Compound & Symmetry & Case & Theory & Remark & Result & expt. \\
\hline
K$_{4}$YSb$_{3}$Te$_{8}$ & P4$_{3}$32 & - & r²SCAN+rVV10 & - & calculated density 4.87 g/cm3; atomisation energy per atom 3.13 eV per atom & - \\
NaAgMgSiO$_{4}$ & Pc & - & r²SCAN+rVV10 & - & shear modulus μ 35 GPa; modulus of elasticity in tension 95 GPa & - \\
Sc$_{2}$SiTe & R$\bar{3}$m & - & r²SCAN+rVV10 & - & calculated density 4.45 g/cm3; formation energy ΔE$_{cp}$ relative to the most competing phases 48 meV/atom; atomisation energy per atom 5.02 eV per atom; N(E$_{F}$) 0.15 per eV per atom & - \\
Na$_{3}$AgSn$_{2}$S$_{6}$ (sodium silver tin sulfide) & C2/m & (10$\bar{1}$) facet & r²SCAN+rVV10 & - & surface energy γ 0.46 J m-2 & - \\
intermetallic HfZnGaAl & Pmmm & - & r²SCAN & - & shear modulus μ 81 GPa; modulus of elasticity in tension 198 GPa & - \\
Sc2HfN & P3m1 & (10-15) surface & r²SCAN & - & surface energy γ 1.51 J m-2 & - \\
Ni$_{4}$Ga$_{2}$Ge$_{5}$ (nickel gallium germanide) & R$\bar{3}$m & slab: large & r²SCAN & - & E$_{ads}$ of CO (r2SCAN) -1.14 eV; r2SCAN adsorption energy of H relative to that of CO 0.87 eV & - \\
Ni2Cu3Al3 & R-3m & - & r²SCAN & - & compression modulus 162 GPa & - \\
trivanadium heptoxide (V$_{3}$O$_{7}$) & Pmmn & - & r²SCAN & - & calculated density 3.54 g/cm3; formation energy ΔE$_{cp}$ relative to the most competing phases 40 meV/atom; atomisation energy per atom 5.88 eV per atom & V3O7 (C2/c): density = 3.46 g/cm³ (single crystal, macroscopic density) \\
Li$_{6}$MgO$_{4}$ (lithium magnesium oxide) & Cmcm & - & r²SCAN & - & formation energy from the elements -2.09 eV per atom & - \\
chalcopyrite lithium gallium telluride & - & H interstitial defect ($\mathrm{H_{i}}$) & the study of a defect (r²SCAN, against HSE06's band edges) & - & ΔE$_{f}$ of the defect at midgap under optimal growth conditions for its formation 1.90 eV & - \\
K$_{2}$Ba$_{2}$Te$_{3}$ (potassium barium telluride) & P2$_{1}$3 & - & HSE & - & calculated bandgap 3.36 eV & - \\
Mg3Zn12GeF32 & Cmmm & - & r²SCAN+rVV10 & - & formation energy from the elements -2.81 eV per atom & - \\
ScIn$_{3}$S$_{6}$ (scandium indium sulfide) & R3 & - & HSE & - & calculated bandgap 2.31 eV & - \\
BiGaF8 & C2/m & - & r²SCAN+rVV10 & - & calculated E$_{g}$ (direct) 3.43 eV & - \\
MnVO$_{3}$-I & - & - & r²SCAN & - & calculated density 4.93 g/cm3; formation energy ΔE$_{cp}$ relative to the most competing phases 6 meV/atom & - \\
V$_{7}$O$_{8}$ (vanadium oxide) & Cm & - & r²SCAN+U & - & volume 10.3 A^3/atom & - \\
intermetallic CrNiPt$_{2}$ & P4/mmm & - & r²SCAN & - & volume 13.7 A^3/atom & - \\
La$_{3}$CuO$_{6}$ (lanthanum copper oxide) & P2/m & (001) facet & r²SCAN+U & - & surface energy γ 1.00 J m-2 & - \\
K$_{6}$Bi$_{2}$O (potassium bismuth oxide) & Amm2 & (013) facet & r²SCAN+rVV10 & - & surface energy γ 0.31 J m-2 & - \\
Ba2HoBiO6 & R-3 & - & HSE & 4f levels left out & calculated E$_{g}$ (direct) 3.79 eV; calculated fundamental gap including spin–orbit effects 3.74 eV & - \\
NiTe3 & P2/m & - & r²SCAN+rVV10 & - & energy cost of exfoliation per unit area (ΔE$_{exf}$) 32.7 meV/Å^2; exfoliation energy without dispersion correction 14.2 meV/Å^2 & - \\
Rb$_{4}$Nb$_{4}$SbO$_{6}$(B$_{2}$O$_{5}$)$_{3}$(BO$_{3}$) & P1 & - & HSE & - & calculated bandgap 4.68 eV & - \\
MoHg7As7P6 & R3 & - & r²SCAN+rVV10 & - & compression modulus 29 GPa & - \\
La$_{3}$AlBr$_{3}$ (lanthanum aluminum bromide) & Pm$\bar{3}$m & (100) facet & r²SCAN & on the La2AlBr side of (100), nearest to Al and La & r2SCAN dissociative adsorption energy of H$_{2}$ (adjacent fragments) -0.24 eV & - \\
Zn$_{3}$WN$_{4}$ (zinc tungsten nitride) & I$\bar{4}$2m & - & HSE & - & calculated E$_{g}$ (direct) 3.53 eV; calculated fundamental gap including spin–orbit effects 3.33 eV; calculated density 7.39 g/cm3; formation energy ΔE$_{cp}$ relative to the most competing phases 13 meV/atom & Zn3WN4 (Pmn21): band gap = 4.0 eV (powder, diffuse reflectance) \\
BaCa2Mg6N6 & P-31m & - & r²SCAN & - & formation energy from the elements -0.86 eV per atom & - \\
Li$_{6}$Zn$_{4}$Si$_{3}$O$_{13}$ & P6$_{3}$ & - & HSE & - & calculated bandgap 5.16 eV & - \\
MgInO(BO$_{3}$) warwickite & - & (210) facet & r²SCAN+rVV10 & - & surface energy γ 0.96 J m-2 & - \\
NaPtAsS$_{2}$ & Pca2$_{1}$ & - & r²SCAN & - & energy separation between the highest and second-highest valence bands at the VBM k-point 0.06 eV & - \\
cesium peroxide (Cs$_{2}$O$_{2}$) & Immm & - & r²SCAN+rVV10 & - & formation energy from the elements -1.23 eV per atom & formation enthalpy = -497.87 kJ/mol, or -1.29 eV/atom (298.15 K) \\
intermetallic Ni$_{2}$Ir$_{3}$Zn$_{3}$ & Cmmm & - & r²SCAN & - & calculated bandgap 0.00 eV & - \\